GFN1-xTB (tight binding) predicts that Mo4S6SeTe (P3m1) (remark: doubtful: it relaxed to a cell whose proportions differ from the given one's by over 8%; without LO-TO splitting) has a highest-frequency Γ mode without LO–TO splitting of 402 cm⁻¹.
GFN1-xTB (tight binding) predicts that HfTi5N6 (C2/m) (-0.8% (010) biaxial strain) has a volume per atom of 9.2 A^3/atom.
PBE gives InGa4P5 (Imm2) a hole effective mass (harmonic mean over directions) of 0.198 m₀.
PBEsol predicts that Sr2AgGaO4 (P4/mmm) has a calculated band gap E_g of 1.32 eV.
PBEsol predicts that Ni3Cu3Al2 (P-4m2) (-1.5% (110) biaxial strain) has a lattice constant a of 3.651 Å, a cell length c of 6.716 Å, a density of 7.808 g/cc, an average nearest-neighbor distance of 2.464 Å, a shortest Ni nearest-neighbour distance of 2.448 Å and a largest Ni–ligand distance in the first coordination shell of 2.618 Å.
SevenNet-0 (machine-learned potential) predicts that CuCd2ZnO4 (Pm) (remark: without LO-TO splitting) has a highest-frequency Γ mode without LO–TO splitting of 489 cm⁻¹.
BLYP predicts that IrNi3 (Pmm2) has a density of states within about 0.2 eV of the Fermi energy of 1.784 states/eV per atom, an average band velocity magnitude at E_F of 1.804 10⁵ m/s, a spin polarization near E_F of -47.12 % and a largest atomic spin magnetic moment of 0.742 Bohr magnetons.
LDA gives PbZrO3 (Amm2) (+1.6% biaxial strain in the (010) plane) a hole effective mass (harmonic mean over directions) of 0.582 m₀, an energy difference ΔE with respect to the unstrained lattice of 5.004 meV per atom and an average in-plane normal stress (+ tensile, − compressive) of 3.489 GPa.
PBE predicts that CoF2 (P42/mnm) (-3.6% biaxial strain in the (001) plane) has a net magnetization of 0.00 Bohr magnetons per atom.
PBEsol gives PtNiSi (F-43m) a heat of formation of -0.20 eV atom⁻¹.
PBE gives Tl2As2TiS6 (P-3) a Debye temperature from elastic constants of 193.8 K.
PET-OMAD-S (machine-learned potential) predicts that GaAlN2 (R3m) has an elastic constant C44 of 92.81 GPa, a Poisson's ratio (Hill) of 0.260, a Vickers hardness predicted by an empirical model of 16.20 GPa, a longitudinal sound velocity v_l (polycrystalline) of 8.363 km/s, a shear sound speed (polycrystalline) of 4.761 km/s and a Debye temperature from elastic constants of 709.8 K.
PBEsol gives Hf4TiC5 (Immm) (-0.8% (100) biaxial strain) a volume per atom of 11.7 A^3/atom.
r2SCAN predicts that LaSO (Cmce) ((001) biaxial strain, ε_∥ = -2.25%, ε_⊥ = 0) has an average nearest-neighbor distance of 2.269 Å, a shortest La nearest-neighbour distance of 2.364 Å and a largest La–ligand distance in the first coordination shell of 2.402 Å.
revPBE predicts that GaAlNAs (P3m1) (under +4.5% shear between [0001] and [1-100]) has a calculated band gap E_g of 0.00 eV.
PBEsol gives Ge2SiN4 (I-42d) (remark: doubtful) a hole effective mass (harmonic mean over directions) of 1.421 m₀.
HSE06 gives PbSiO4 (Cmmm) a calculated smallest direct gap of 1.252 eV.
PET-OMAD-S (machine-learned potential) gives anatase (TiO2) (ε_[001] = +2%, uniaxial) a volume per atom of 11.4 A^3/atom. Experiment gives unstrained TiO2 (I41/amd) a volume of 11.36 Å³/atom (diffraction).
r2SCAN gives IrPtNi2Si4 (Pm) (remark: doubtful: it includes the strain energy of another functional's geometry) a heat of formation of -0.61 eV atom⁻¹.
PBE0@PBE gives CdCl2 (R-3m) a calculated band gap E_g of 5.49 eV. In experiments on it, the band gap is 6.4 eV (single crystal, near-normal-incidence reflectance).
PET-OMat-S (machine-learned potential) gives WMoCo5Ir (Amm2) a compression modulus of 255 GPa.
r2SCAN predicts that NbMoN2 (P-3m1) has a density of states within about 0.2 eV of the Fermi energy of 0.372 states/eV per atom.
rSCAN predicts that InGaO3 (C2/m) (remark: doubtful) has a hole effective mass (harmonic mean over directions) of 1.698 m₀.
LDA predicts that Sr2HfZrO6 (I4/m) ((001) biaxial strain, ε_∥ = +1.6%, ε_⊥ = 0) has a calculated band gap E_g of 3.71 eV.